| Compound | Symmetry | System | Method | Remark | Result | experiment |
|---|---|---|---|---|---|---|
| Zn3S2Se | P3m1 | +2.4% biaxial strain in the (11-20) plane | PBE | doubtful | εs 10.5 | - |
| Ga4Te2SeS | - | 2D sheet | GLLB-SC | - | theoretical energy gap 2.48 eV | - |
| cubic BaZrO3 | Pm-3m | +3% biaxial strain in the (001) plane | LDA | - | theoretical lowest direct bandgap 3.059 eV | unstrained BaZrO3 (cubic perovskite, Pm-3m): smallest direct gap = 5.3 eV (Γ-Γ) |
| austenite (Fe) | - | - | PBEsol | not the ground state; doubtful | volume per atom 9.9 A^3/atom | volume = 11.58 Å³/atom (diffraction) |